Calculated properties

We ran SG4 on calcium rhodium gold nitride (Ca<sub>2</sub>RhAuN) [P4/mmm] (remark: without LO-TO splitting) and found that its highest phonon wavenumber at q = 0 (without LO–TO splitting) is 830 1/cm.

We ran DFT-r2SCAN on ordered Mg<sub>0.4</sub>Cd<sub>0.6</sub>S [R3m] (remark: without LO-TO splitting) and found that its highest phonon wavenumber at q = 0 (without LO–TO splitting) is 393 1/cm.

When K2Te5 [C2/m] is calculated with DFT-r2SCAN (remark: without LO-TO splitting), the highest phonon wavenumber at q = 0 (without LO–TO splitting) is 165 1/cm.

When intermetallic RhPt<sub>3</sub>Zn<sub>4</sub> [P4/mmm] (shear strain of +3% between the [100] and [001] directions) is calculated with DFT-PBEsol (remark: without LO-TO splitting), the highest phonon wavenumber at q = 0 (without LO–TO splitting) is 241 1/cm.

We ran PET-OMat-S (machine-learned potential) on ordered Mg<sub>0.75</sub>Zn<sub>0.25</sub>Se [R-3m] (remark: without LO-TO splitting) and found that its highest phonon wavenumber at q = 0 (without LO–TO splitting) is 320 1/cm.

When L10 NiPt [P4/mmm] is calculated with DFT-r2SCAN (remark: without LO-TO splitting), the highest phonon wavenumber at q = 0 (without LO–TO splitting) is 235 1/cm.

When intermetallic YNiAg [Cmcm] is calculated with DFT-PBEsol (remark: without LO-TO splitting), the highest phonon wavenumber at q = 0 (without LO–TO splitting) is 194 1/cm.

When rhombohedral antimony (under biaxial strain of +1% in the (11-20) plane, other dimensions fixed) is calculated with DFT-r2SCAN (remark: without LO-TO splitting), the highest phonon wavenumber at q = 0 (without LO–TO splitting) is 158 1/cm. When unstrained Sb (rhombohedral beta-antimony, R-3m) is measured, the highest zone-centre phonon is 150.1 cm⁻¹ (Raman microscopy).

When Ta2RuAlN2 [P4/nmm] is calculated with DFT-PBEsol (remark: without LO-TO splitting), the highest phonon wavenumber at q = 0 (without LO–TO splitting) is 625 1/cm.

When calcium tin phosphide (Ca<sub>4</sub>SnP) [P4/mmm] is calculated with PET-MAD-S 1.6 (machine-learned potential) (remark: without LO-TO splitting), the highest phonon wavenumber at q = 0 (without LO–TO splitting) is 215 1/cm.

When magnesium cadmium zinc selenide (MgCd<sub>3</sub>Zn<sub>2</sub>Se<sub>6</sub>) [P3m1] is calculated with DFT-r2SCAN (remark: without LO-TO splitting), the highest phonon wavenumber at q = 0 (without LO–TO splitting) is 311 1/cm.

When intermetallic BaY<sub>3</sub>Pd [Pm-3m] is calculated with DFT-PBEsol (remark: without LO-TO splitting), the highest phonon wavenumber at q = 0 (without LO–TO splitting) is 195 1/cm.

We ran DFT-r2SCAN on rubidium indium thallium selenide (RbIn<sub>2</sub>TlSe<sub>4</sub>) [P-6m2] (under biaxial strain of +2% in the (10-10) plane, other dimensions fixed) (remark: without LO-TO splitting) and found that its highest phonon wavenumber at q = 0 (without LO–TO splitting) is 201 1/cm.

We ran r2SCAN+D4 on K2NiF4-type Ca2SiO4 [I4/mmm] (+2.4% uniaxial strain along [110]) (remark: without LO-TO splitting) and found that its highest phonon wavenumber at q = 0 (without LO–TO splitting) is 724 1/cm.

We ran DFT-r2SCAN on intermetallic SrMg<sub>2</sub>Bi<sub>2</sub> [I4/mmm] (-1% isotropic strain within the (001) plane) (remark: without LO-TO splitting) and found that its highest phonon wavenumber at q = 0 (without LO–TO splitting) is 255 1/cm.

When strontium nickel zinc nitride (Sr<sub>2</sub>NiZnN) [P4/mmm] is calculated with MACE-MPA-0 (machine-learned potential) (remark: without LO-TO splitting), the highest phonon wavenumber at q = 0 (without LO–TO splitting) is 687 1/cm.

When indium(III) phosphide (-1.5% isotropic strain within the (110) plane) is calculated with DFT-r2SCAN (remark: without LO-TO splitting), the highest phonon wavenumber at q = 0 (without LO–TO splitting) is 305 1/cm. Experimentally, unstrained InP (zinc blende, F-43m) has a highest zone-centre phonon of 302 cm⁻¹ (confocal micro-Raman).

We ran DFT-PBEsol on digallium pentatelluride [I4/m] (shear strain of +2.4% between the [001] and [110] directions) (remark: without LO-TO splitting) and found that its highest phonon wavenumber at q = 0 (without LO–TO splitting) is 227 1/cm.

When Ga4NP2As [Cm] (+2.4% biaxial strain in the (001) plane, other dimensions held) is calculated with DFT-PBEsol (remark: without LO-TO splitting), the highest phonon wavenumber at q = 0 (without LO–TO splitting) is 529 1/cm.

When LaSeO3F [P-1] (-4.5% uniaxial strain along [001], other dimensions held) is calculated with DFT-r2SCAN (remark: without LO-TO splitting), the highest phonon wavenumber at q = 0 (without LO–TO splitting) is 866 1/cm.

When Na<sub>2</sub>HOCl [P4mm] is calculated with rVV10 (remark: without LO-TO splitting), the highest phonon wavenumber at q = 0 (without LO–TO splitting) is 3618 1/cm.

When NbMn [Pm-3m] is calculated with DFT-HSE06 (remark: without LO-TO splitting), the highest phonon wavenumber at q = 0 (without LO–TO splitting) is 252 1/cm.

When gallium bismuth oxide (GaBiO<sub>4</sub>) [Cmmm] (shear strain of +6.75% between the [100] and [001] directions) is calculated with BEEF-vdW (remark: without LO-TO splitting), the highest phonon wavenumber at q = 0 (without LO–TO splitting) is 644 1/cm.

We ran DFT-PBEsol on intermetallic TaNi [P4/mmm] (remark: without LO-TO splitting) and found that its highest phonon wavenumber at q = 0 (without LO–TO splitting) is 225 1/cm.